Computed values

According to r²SCAN, Rh2Sm (Fd-3m) has a V/N of 18.0 Å³/atom. Measurements on it find a volume of 17.86 Å³/atom (diffraction).
According to rev-vdW-DF2, Ga3Nb5 (I4/mcm) has a heat of formation of -0.33 eV/atom. Experimentally, it has a formation enthalpy of -0.275 eV per atom (give or take 0.018, by direct synthesis calorimetry).